Q: What does anisotropic Eliashberg theory in PBEsol give for PdSbSe (space group P213)?
A: The anisotropic Eliashberg T_c is 0.2 K.
Experimentally, PdSbSe (pyrite type, Pa-3) has a superconducting temperature of 1 K.

Task: estimate the the Bethe-Salpeter equation (on r2SCAN's bands) result for orthorhombic SrMgH2F2 (space group Cmc2_1, #36).
Answer: S_1 exciton binding energy (BSE) 0.877 eV, energy of the first bright exciton relative to the lowest singlet exciton 701 meV, total oscillator strength per unit volume of the lowest-energy bright exciton 0.95 per nm³, oscillator strength of the first bright exciton along its strongest polarization direction 2.8 per nm³ and exciton singlet–triplet splitting 291.1 meV

Task: estimate the r²SCAN result for tetragonal BaAc3 (space group I4/mmm, #139).
Answer: total magnetic moment per atom 0.00 Bohr magnetons per atom

Q: What does r2SCAN+rVV10 give for trigonal KPd3Bi2Te2 (space group P-3m1, #164)?
A: The total magnetic moment per atom is 0.00 Bohr magnetons per atom.

Task: estimate the r2SCAN+rVV10 result for monoclinic TaO2(ClO2) (space group P2_1/m, #11) (remark: without LO-TO splitting).
Answer: highest-frequency Γ mode without LO–TO splitting 942 cm-1

Q: What does r2SCAN+D4 give for zinc-blende cadmium selenide?
A: The conduction-band effective mass is 0.11 m₀.
As measured, CdSe (F-43m) has an electron mass of 0.119 m_e (film, doped, 10.5 nm, 4.2 K, cyclotron resonance).

Task: estimate the r2SCAN+rVV10 result for CsPt4Ge3 (space group P4/mmm).
Answer: ρ 10.96 g/cm^3, decomposition energy (negative if stable) 17 meV per atom, cohesive energy 5.12 eV/atom and N(E_F) 0.46 per eV per atom

Task: estimate the r²SCAN result for orthorhombic bismuth sulfobromide (BiSBr) (space group Pnma, #62).
Answer: conduction-band effective mass 0.48 m₀

Task: estimate the LDA result for cubic cesium aluminate (CsAlO2) (space group Fd-3m, #227).
Answer: TD-DFT optical penetration depth δ_p at λ = 30.4 nm 31.5 nm, TD-DFT optical penetration depth δ_p at λ = 58.4 nm 9.4 nm, TDDFT reflectance at 30.4 nm 0.60 % and TDDFT reflectance at 58.4 nm 11.0 %

Q: What does harmonic phonons (r2SCAN+U, with PBEsol+U's Born charges) give for wolframite-type nickel tungstate?
A: The softest zone-centre optic mode frequency (r²SCAN+U, negative when imaginary) is 99 cm-1, the highest Γ-point phonon frequency without LO-TO splitting (r2SCAN+U) is 893 cm-1, the lowest phonon frequency at cell-doubling wave vectors (r2SCAN+U, negative if imaginary) is 46 cm-1, the lowest phonon frequency ω_min in r2SCAN+U (negative if imaginary, otherwise set to 0) is 0 cm-1, the maximum phonon frequency ω_max calculated with r²SCAN+U is 904 cm-1 and the ⟨ω_ph⟩ (r2SCAN+U) is 394 cm-1.
When NiWO4 (P2/c) is measured, the highest zone-centre phonon is 887 cm⁻¹ (powder, Raman scattering).

Q: What does r2SCAN+rVV10 give for orthorhombic CsNaAs2 (space group C222_1, #20)?
A: The E_f is -0.57 eV/atom.

Task: estimate the HSE result for Hf3O4F4 (space group Cmmm).
Answer: calculated direct gap E_g^dir 6.18 eV, bandgap calculated with spin–orbit coupling (SOC) 5.88 eV, ρ 7.50 g/cm^3 and decomposition energy (negative if stable) 1 meV per atom

Q: What does r2SCAN+rVV10 give for 1T-TaS2 (space group P-3m1)?
A: The ρ is 6.97 g/cm^3, the decomposition energy (negative if stable) is 28 meV per atom, the cohesive energy is 6.02 eV/atom and the N(E_F) is 0.49 per eV per atom.
Experimentally, it has a density of 7.1 g/cm³ (1s, pycnometry). Experimentally, TaS2 (phase not stated) has a cohesive energy of 5.87 eV per atom.

Task: estimate the r2SCAN+rVV10 result for tetragonal KMgSb (space group P4/nmm, #129).
Answer: total magnetic moment per atom 0.00 Bohr magnetons per atom

Task: estimate the r2SCANh result for rhombohedral RbHIBr (space group R3m, #160).
Answer: total magnetic moment per atom 0.00 Bohr magnetons per atom

Task: estimate the GGA-PBEsol result for ReZn (space group P-6m2).
Answer: atomic volume 14.2 Å3/atom

Q: What does r²SCAN give for hexagonal Re3Ir (space group P6_3/mmc, #194)?
A: The atomic volume is 14.5 Å3/atom.

Task: estimate the r2SCAN+rVV10 result for tetragonal NaAlSnS4 (space group I-4, #82).
Answer: effective hole mass m_h* along the direction of largest mass 3.73 m₀, energy separation to the next band at the valence band maximum 0.21 eV, smallest vertical energy difference between the electron band and the next band near the CB edge 1.40 eV and closest approach in energy of the top valence band to the next lower band around the VBM 0.00 eV

Task: estimate the HSE result for CsLuInF7 (space group P4mm).
Answer: calculated direct gap E_g^dir 6.88 eV

Task: estimate the HSE result for trigonal MgBe2V2O8 (space group P-3, #147).
Answer: calculated bandgap 5.01 eV

Task: estimate the r²SCAN result for tetragonal CaLa2Sn (space group P4/mmm, #123).
Answer: ρ 5.64 g/cm^3, decomposition energy (negative if stable) 73 meV per atom, cohesive energy 3.79 eV/atom and N(E_F) 1.01 per eV per atom

Q: What does GGA-PBEsol give for tetragonal Ti2Cu2SiP (space group P4mm, #99)?
A: The atomic volume is 13.1 Å3/atom.

Task: estimate the an optimally tuned hybrid (PBE-based) result for orthorhombic trifluorosilanol (Si(OH)F3) (space group C222_1, #20).
Answer: calculated difference between the minimum direct gap and the fundamental gap with the optimally tuned hybrid functional 0.00 eV, optimally tuned short-range exact-exchange fraction 40.5 % and second central moment of the Wannier function used in the tuning procedure 0.69 Å²

Q: What does r²SCAN give for cubic zirconium oxysulfide?
A: The ε_inf is 7.02, the minimum optical phonon frequency at q = 0 is 142 cm-1, the top of the phonon spectrum at Γ with the LO–TO correction applied is 625 cm-1 and the average frequency of the IR-active modes is 272 cm-1.

Task: estimate the r2SCAN+rVV10 result for Hg4As2BrCl (space group Pmma).
Answer: electron density-of-states effective mass 0.13 m₀, lightest principal electron mass 0.05 m₀, m*_e along the heaviest axis 0.23 m₀, interband spacing to the next-higher band at the electron band edge 1.13 eV, hole density-of-states effective mass 1.97 m₀ and smallest principal effective mass of holes 0.17 m₀

Task: estimate the r²SCAN result for monoclinic Yb2MgF6 (space group P2_1/c, #14).
Answer: E_f -3.92 eV/atom

Task: estimate the HSE result for hexagonal Tb3AuSnS7 (space group P6_3, #173) (remark: 4f levels left out).
Answer: calculated direct gap E_g^dir 2.54 eV

Q: What does linear response in PBEsol give for rhombohedral LiNb2Se4 (space group R-3m, #166)?
A: The EPC constant λ is 0.59.

Q: What does r²SCAN give for cubic ScCuSn (space group F-43m, #216)?
A: The total magnetic moment per atom is 0.00 Bohr magnetons per atom.

Task: estimate the HSE result for hexagonal cesium platinide (Cs2Pt) (space group P6_3/mmc, #194).
Answer: calculated bandgap 2.57 eV

Task: estimate the HSE result for rhombohedral PbHgF4 (space group R-3m, #166).
Answer: calculated direct gap E_g^dir 4.25 eV

Q: What does r²SCAN give for pyrochlore lutetium pyrogermanate?
A: The static dielectric constant κ is 18.4.